DFT results

formula & symmetry & system & theory & remark & result & experiment \\
\hline
Pd2CaSb & R-3m & on the lattice of SrPd2Sb & revTPSS & - & density of states within about 0.2 eV of the Fermi level 0.411 states/eV per atom; mean Fermi velocity 6.522 10⁵ m/s & - \\
BaSbBi & Cmmm & at 4.5 GPa & MVS & doubtful & density of states within about 0.2 eV of the Fermi level 0.252 states/eV per atom & - \\
Pt2Ge & I4/mmm & on the lattice of Pt2Si & HSE12 & - & density of states within about 0.2 eV of the Fermi level 0.196 states/eV per atom; mean Fermi velocity 13.12 10⁵ m/s & - \\
gold & - & - & WC & - & density of states within about 0.2 eV of the Fermi level 0.291 states/eV per atom; mean Fermi velocity 13.20 10⁵ m/s & - \\
MnRb2I5Br & I4mm & - & HSE03 & - & density of states within about 0.2 eV of the Fermi level 0.237 states/eV per atom; spin polarisation near the Fermi level 58.16 %; largest spin moment on one atom 3.983 μB & - \\
aluminium monoselenide & Fm-3m & - & r²SCAN+D3(BJ) & - & density of states within about 0.2 eV of the Fermi level 0.427 states/eV per atom; mean Fermi velocity 8.770 10⁵ m/s; energy relative to the R3m structure 370.8 meV/atom & - \\
IrPdHf2 & Fm-3m & - & PBEsol & - & density of states within about 0.2 eV of the Fermi level 0.779 states/eV per atom; shear modulus (Hill average) 31.07 GPa; Young's modulus (Hill average) 88.53 GPa; elastic constant C11 209.3 GPa; elastic constant C12 189.4 GPa; elastic constant C44 63.42 GPa & - \\
ZrSc3 & P-6m2 & - & r²SCAN & - & density of states within about 0.2 eV of the Fermi level 1.829 states/eV per atom; mean Fermi velocity 2.035 10⁵ m/s; Drude plasma energy (mean over directions) 3.383 eV; Drude plasma energy (in the basal plane) 2.994 eV; Drude plasma energy (along c) 4.051 eV; resistivity times mean free path, ρλ (mean over directions) 10.21 10⁻¹⁶ Ω m² & - \\
Pb2CuAuO4 & P4/mmm & - & PBEsol & - & density of states within about 0.2 eV of the Fermi level 0.462 states/eV per atom; elastic constant C11 172.3 GPa; elastic constant C12 50.58 GPa; elastic constant C13 53.51 GPa; elastic constant C33 113.4 GPa; elastic constant C44 -18.91 GPa & - \\
dicobalt boride & I4/mcm & -0.8% biaxial strain in the (001) plane & r²SCAN & - & density of states within about 0.2 eV of the Fermi level 0.447 states/eV per atom; spin polarisation near the Fermi level -44.70 %; largest spin moment on one atom 1.424 μB; energy relative to the unstrained cell 1.658 meV/atom; mean in-plane stress, positive in tension -4.105 GPa & unstrained Co2B (I4/mcm): ordered moment = 0.81 μB (single crystal, for Co, magnetometry) \\
SnGe & F-43m & +4.5% biaxial strain in the (001) plane, other dimensions held & PBEsol & - & density of states within about 0.2 eV of the Fermi level 0.099 states/eV per atom; Drude plasma energy (mean over directions) 1.632 eV; Drude plasma energy (in the basal plane) 1.664 eV; Drude plasma energy (along c) 1.566 eV; resistivity times mean free path, ρλ (mean over directions) 124.4 10⁻¹⁶ Ω m²; resistivity times mean free path, ρλ (in the basal plane) 119.8 10⁻¹⁶ Ω m² & - \\
WZr2S2Se4 & P3m1 & - & LDA & - & density of states within about 0.2 eV of the Fermi level 0.288 states/eV per atom & - \\
GaZnLa & Ima2 & on the lattice of LaZnAl & vdW-DF2 & - & density of states within about 0.2 eV of the Fermi level 0.474 states/eV per atom & - \\
NiCu3La6 & Amm2 & +1% uniaxial strain along [010], other dimensions held & r²SCAN+SOC & doubtful & density of states within about 0.2 eV of the Fermi level 0.964 states/eV per atom & - \\
Nb4CN & P-3m1 & - & r²SCAN+SOC & - & density of states within about 0.2 eV of the Fermi level 0.401 states/eV per atom & - \\
YBa & Pmmn & - & HSE06 & - & density of states within about 0.2 eV of the Fermi level 1.206 states/eV per atom; mean Fermi velocity 2.623 10⁵ m/s & - \\
Al2CuCo & P4/mmm & - & LAK & - & density of states within about 0.2 eV of the Fermi level 0.414 states/eV per atom; mean Fermi velocity 4.537 10⁵ m/s; spin polarisation near the Fermi level -57.24 %; largest spin moment on one atom 1.289 μB & - \\
GaInTi6 & P-6m2 & - & WC & - & density of states within about 0.2 eV of the Fermi level 0.976 states/eV per atom & - \\
PtLa2CaSr & P4/mmm & - & optB86b-vdW & - & density of states within about 0.2 eV of the Fermi level 1.131 states/eV per atom & - \\
RuCuBi2O6 & R3 & at 2 GPa & PBEsol+SOC & not the ground state; doubtful: the run may have ended in a false, metastable or unconverged electronic or spin state & density of states within about 0.2 eV of the Fermi level 0.775 states/eV per atom; largest spin moment on one atom 0.001 μB & - \\
MoTaSiC3 & P3m1 & - & HISS & - & density of states within about 0.2 eV of the Fermi level 0.293 states/eV per atom & - \\
GaFe5 & C2/m & +2.4% uniaxial strain along [010] & MN15-L & - & density of states within about 0.2 eV of the Fermi level 0.552 states/eV per atom; spin polarisation near the Fermi level -53.64 %; largest spin moment on one atom 2.879 μB & - \\
SrZn2AlGe & I4mm & - & r²SCAN & - & density of states within about 0.2 eV of the Fermi level 0.228 states/eV per atom; Drude plasma energy (mean over directions) 4.620 eV; Drude plasma energy (in the basal plane) 5.191 eV; Drude plasma energy (along c) 3.184 eV; resistivity times mean free path, ρλ (mean over directions) 20.68 10⁻¹⁶ Ω m²; resistivity times mean free path, ρλ (in the basal plane) 17.12 10⁻¹⁶ Ω m² & - \\
CrBaF6 & R-3m & +0.5% biaxial strain in the (0001) plane & MVS & - & density of states within about 0.2 eV of the Fermi level 0.847 states/eV per atom; spin polarisation near the Fermi level 100 %; largest spin moment on one atom 2.057 μB & - \\